Simulation summary

NbNi₂Al₃ (No. 123), (110) slab, 8.1 Å thin film | PET-OMat-S (machine-learned potential) | γ_surf 1.7 J/m2
La₂NiS (No. 63), neutral La vacancy (V_La) (7-fold site), relative to the pure elements, supercell of 32 atoms | rev-vdW-DF2 (remark: doubtful: it includes the strain energy of another functional's geometry) | defect formation enthalpy ΔH_f 3.1 eV
Ca₅Au₄Ge (No. 123), (101) slab, 10.4 Å thin film | r2SCAN meta-GGA | density of states within about 0.2 eV of the Fermi energy 0.518 states/eV per atom
Hf₃Se (No. 82), (100) slab, 10.8 Å thin film | r2SCAN meta-GGA | density of states within about 0.2 eV of the Fermi energy 0.825 states/eV per atom
Cu4Zn2SiGeSe6Te2 (Pm) | r2SCAN meta-GGA | ρ 5.539 g cm⁻³ | average distance from each atom to its closest neighbor 2.404 Å | length of lattice vector a 6.923 Å | unit-cell parameter b 7.980 Å | unit-cell parameter c 6.982 Å | β (conventional cell) 109.2 degrees
GaSn₂Bi (No. 122), (110) slab, 4.5 Å thin film | DFT (PBEsol) | average distance from each atom to its closest neighbor 2.919 Å | z_max − z_min of the slab's atomic positions 3.124 Å | shortest interatomic distance 2.825 Å
ordered Cd₀.₅Zn₁.₅SnO₄ (No. 166), neutral antisite Cd on the Zn sublattice (Cd_Zn), relative to the pure elements, supercell of 28 atoms | HSE06 hybrid DFT (remark: doubtful: it includes the strain energy of another functional's geometry) | defect formation enthalpy ΔH_f 1.0 eV
Ca5Cu2In (Fmmm) | DFT-LDA | density of states within about 0.4 eV of the Fermi energy 0.695 states/eV per atom
LiSb₃O₈ (No. 14), Zn dopant on a Li site (Zn_Li), 1 of 4 replaced | r2SCAN meta-GGA | length of lattice vector a 5.656 Å | unit-cell parameter b 4.733 Å | unit-cell parameter c 10.39 Å | average distance from the dopant site to its 6 nearest neighbors 2.093 Å | change in cell volume per atom 1.648 %
Hf3NbAg4Ge8 (I4mm) | PBEsol+DMFT | long-time d-shell moment in the paramagnet (maximum over sites) 0.070 μB | largest instantaneous d-shell magnetic moment 1.743 μB | quasi-particle mass in units of the bare band mass 1.016
MgPtSi (Pnma), Al substituting for Si, 1 in 16 | r2SCAN meta-GGA | substitutional energy -0.4 eV
Na2UO3 (C2/m) | DFT (PBEsol) | atomic volume 14 Å³/atom
Fe₃NiSi₄ (No. 146), neutral Ni vacancy (V_Ni), 32-atom supercell | r2SCAN meta-GGA | density of states within about 0.4 eV of the Fermi energy 0.382 states/eV per atom | spin polarisation near the Fermi level -19.02 % | total spin magnetic moment of the cell 8.2 μB | largest single-site spin moment (m_max) 1.564 μB
silver metaborate (AgBO₂) (No. 15), (001) slab, 3.8 Å thin film | GW (G0W0@r2SCAN) | computed E_g 6.6 eV
SnSi₂Ge₃ (No. 4), neutral Ge vacancy (V_Ge) (next to 3 Si and 1 Sn), 24-atom supercell | HSE06 hybrid DFT | density of states within about 0.4 eV of the Fermi energy 0.149 states/eV per atom
Hf₃Sc₃Mn₂Ru₄ (No. 139) | MACE-MPA-0 (machine-learned potential) | transverse elastic wave velocity in the polycrystal 2.767 km s⁻¹ | θ_D from elastic constants 356.5 K
Y₆ZrO₁₂ (No. 148), neutral Y vacancy (V_Y), 38-atom supercell | r2SCAN meta-GGA | avg. 1NN radial relaxation around the defect (+ outward, − inward) 0.365 Å | largest host-atom relaxation distance 0.887 Å
HfTiZnGa (No. 119), (100) slab, 6.2 Å thin film | r2SCAN meta-GGA | density of states within about 0.2 eV of the Fermi energy 1.057 states/eV per atom
HgP₂ (No. 164), Te dopant on a P site (Te_P), 1 of 18 replaced | r2SCAN+D3(BJ) | length of lattice vector a 3.292 Å | unit-cell parameter c 7.252 Å | average distance from the dopant site to its 3 nearest neighbors 2.688 Å | change in cell volume per atom -0.541 %
Rh₂Pt (No. 164), neutral antisite Pt on the Rh sublattice (Pt_Rh), Pt-rich limit, 27-atom supercell | r2SCAN meta-GGA | defect formation enthalpy ΔH_f 0.0 eV
tellurium trioxide (TeO₃) (No. 182) | DD-RSH-CAM | computed maximum gap around the Fermi energy 2.964 eV | computed energy gap between occupied and unoccupied states 2.964 eV [measured: TeO3 (R-3c): optical gap 3.1 eV (at an unstated temperature, by diffuse reflectance)]
ordered Mg₀.₅Cd₀.₅S, (010)-oriented film, approximately 13 Å thick, with Hg on the outermost Mg sites | DFT (PBEsol) | work function Φ 5.0 eV
matlockite-type BaFI (P4/nmm), S substituting for I, 12.5% S | r2SCAN meta-GGA | total spin magnetic moment of the cell 1 μB | largest single-site spin moment (m_max) 0.521 μB
HfPt₃S₃Se₅ (No. 8), neutral Se vacancy (V_Se) (site 2 of 5), relative to the pure elements, supercell of 24 atoms | r2SCAN+D3(BJ) | defect formation enthalpy ΔH_f 1.9 eV